{"compound": "rock-salt SSr", "space_group": "Fm-3m, No. 225", "method": "DFT-PBEsol", "volume [Å³/atom]": 26.7, "observed": "volume = 27.27 Å³/atom (diffraction)"}
{"compound": "hexagonal FHLa2S2", "space_group": "P-6m2, No. 187", "method": "SevenNet-l3i5 (machine-learned potential)", "volume [Å³/atom]": 19.1}
{"compound": "monoclinic Ag2GeSeTe3Zn", "space_group": "Cm, No. 8", "method": "hybrid DFT (HSE06)", "volume [Å³/atom]": 29.4}
{"compound": "tetragonal AgPt2V", "space_group": "P4/mmm, No. 123", "method": "r²SCAN+rVV10", "volume [Å³/atom]": 14.9}
{"compound": "rhombohedral Cd3S2Te", "space_group": "R3m, No. 160", "method": "PET-OMAD-S (machine-learned potential)", "volume [Å³/atom]": 27.7}
{"compound": "rhombohedral Co3RuY2", "space_group": "R-3m, No. 166", "method": "HISS", "volume [Å³/atom]": 17.4}
{"compound": "rhombohedral Mg2STe", "space_group": "R3m, No. 160", "method": "DFT (r2SCAN)", "volume [Å³/atom]": 27.9}
{"compound": "rhombohedral Al2CuNiPt2", "space_group": "R3m, No. 160", "method": "r²SCAN+rVV10", "volume [Å³/atom]": 15.9}
{"compound": "tetragonal Bi2KMg4Sb", "space_group": "P4/mmm, No. 123", "system": "uniaxial strain ε = +1.6% along [001]", "method": "WC", "volume [Å³/atom]": 31.4}
{"compound": "cubic MgNbNiRu", "space_group": "F-43m, No. 216", "method": "DFT-PBEsol", "volume [Å³/atom]": 14.4}
{"compound": "Ca2Ir2AlSi", "space_group": "P4mm", "method": "DFT (LDA)", "volume [Å³/atom]": 19.6}
{"compound": "orthorhombic Ag2Cu2LaLuZn6", "space_group": "Imm2, No. 44", "system": "+0.8% (010) biaxial strain", "method": "hybrid DFT (HSE06)", "volume [Å³/atom]": 18.0}
{"compound": "Au2N2C2SO", "space_group": "Pm", "system": "+2% biaxial strain in the (001) plane", "method": "r²SCAN+D3(BJ)", "volume [Å³/atom]": 17.9}
{"compound": "rhombohedral FeNiO3", "space_group": "R-3, No. 148", "method": "CHGNet 0.3.0 (machine-learned potential)", "volume [Å³/atom]": 10.2}
{"compound": "rhombohedral AlGa3P4", "space_group": "R3m, No. 160", "method": "DFT-PBEsol", "volume [Å³/atom]": 20.2}
{"compound": "monoclinic As3Ba4PZn2", "space_group": "Cm, No. 8", "method": "hybrid DFT (HSE06)", "volume [Å³/atom]": 30.2}